YPd2Al (P6_3/mmc), at 9 GPa / HSE06 / lowest optical phonon at the zone centre (negative if imaginary): 82.91 cm⁻¹
HfTaAsP (P6_3mc) / PET-OMat-S (machine-learned potential) / volume: 18.0 Å³ per atom
Cs2AgF5 (P4/mmm) / r2SCAN / volume: 22.3 Å³ per atom
Rb3WO3F3 (R3) / PBEsol / volume: 18.9 Å³ per atom
NbPt2Al3 (P4/mmm) / r2SCAN / resistivity times mean free path, ρλ (along c): 15.26 10⁻¹⁶ Ω m²
BaMgAu2Zn2 (P-3m1) / r2SCAN / formation energy: -0.55 eV per atom
Tl2Au4SbBi (Fmmm) / HSE06 (remark: doubtful) / density of states within about 0.2 eV of the Fermi level: 0.326 states/eV per atom
SnCdSeTe (P63mc) / r²SCAN+rVV10 (remark: doubtful) / electron effective mass: 0.12 electron masses
AlGaSe5 (I-4) / PBEsol / mean electronic relative permittivity: 10.77 / long-wavelength refractive index (mean over directions): 3.282
NiIn2S4 (C2/m) / r²SCAN+rVV10 / volume: 22.3 Å³ per atom
BaSrGa4 (F-43m) / HSE06 (remark: without LO-TO splitting) / highest zone-center phonon: 165 cm⁻¹
Mg2PbGeAs4 (I-4) / SCAN+rVV10 / computed band gap: 0.60 eV
SnPbAuBr7 (P1) / PBEsol (remark: doubtful) / static dielectric constant: 21.9
CaTi2N3 (Immm) / HSE03 / density of states within about 0.2 eV of the Fermi level: 0.328 states/eV per atom
Ba2HfPdO6 (Fm-3m) / BEEF-vdW (remark: without LO-TO splitting) / highest zone-center phonon: 715 cm⁻¹
Ti3Pt2Au (P4/mmm), on the lattice of Sc3Pt2Au / PBEsol+DMFT / largest lasting moment of a d shell in the paramagnet: 0.643 μB / largest instantaneous moment of a d shell: 1.740 μB / mass enhancement of the quasiparticles: 1.473
CdMnP (P4/nmm) / HSE06 / volume: 18.3 Å³ per atom
In3PAsSb (Cm) / LDA / formation energy: -0.14 eV per atom
Be2SSe (P-4m2), +1% biaxial strain in the (100) plane / PBEsol (remark: without LO-TO splitting) / highest zone-center phonon: 625 cm⁻¹
ZnNiGaAl (P4mm) / r2SCAN / density: 6.808 g/cm³ / mean distance to the nearest neighbour: 2.543 Å / lattice constant a: 3.196 Å / lattice constant c: 5.272 Å / mean distance from the Zn site to its 14 nearest neighbours: 2.804 Å
Ga5P3As2 (Imm2) / HSE06 / computed band gap: 2.07 eV; vs experiment: GaAs0.4P0.6 (alloy, F-43m): band gap = 2.1 eV (300 K)
MgHgSe2 (P-4m2), +3.6% biaxial strain in the (001) plane / HSE06 / computed band gap: 1.45 eV
Ca2AgAl7 (P4mm) / HSE06 / computed band gap: 0.00 eV
Ca2MgTe3 (Cmcm) / PET-OMAD-S (machine-learned potential) (remark: doubtful: the cell and its end members may not have kept one structure) / energy of mixing from MgTe and CaTe in the P63mc structure: 26.76 meV/atom